{"formula": "NaAgO(110) surface", "sg": "No. 216", "case": "5.9 Å slab", "xc": "RPBE", "surface energy [J/m2]": 0.36}
{"formula": "Sr2TlAsI2", "sg": "No. 187", "case": "point defect In_Tl, +0.75% biaxial strain in the (0001) plane (indexed on the ordered cell), 1 in 4", "xc": "GGA-PBE", "lattice constant a [Å]": 4.601, "lattice constant c [Å]": 12.90, "mean distance from the doped site to its 6 nearest neighbours [Å]": 3.537, "change in volume per atom [%]": -0.084}
{"formula": "alpha-mercurous molybdate", "case": "2D slab, 2-layer stack", "xc": "DFT-LDA", "ionization energy [eV]": 6.58}
{"formula": "theta-Al2Cu", "sg": "No. 140", "case": "point defect H_i^0, 24-atom host supercell", "xc": "PBE+D4", "density of states within about 0.4 eV of the Fermi level [states/eV per atom]": 0.311}
{"formula": "carbon", "sg": "No. 227", "measured": "volume 5.67 Å³/atom (diffraction)", "xc": "GGA-PBEsol", "volume [Å³/atom]": 5.6}
{"formula": "PtNiSi2", "sg": "No. 26", "case": "point defect Pt_i^0, relative to the pure elements, supercell of 32 atoms", "xc": "r2SCAN+rVV10", "defect formation energy [eV]": 0.51}
{"formula": "CsCl-type LiAg(110) surface", "sg": "No. 221", "case": "11.1 Å slab", "xc": "r²SCAN", "surface energy [J/m2]": 0.68}
{"formula": "FeMn", "sg": "P4/mmm", "case": "(101) surface, 15.8 Å film", "xc": "DFT-LDA", "remark": "doubtful: it includes the strain energy of another functional's geometry", "surface energy [J/m2]": 3.09}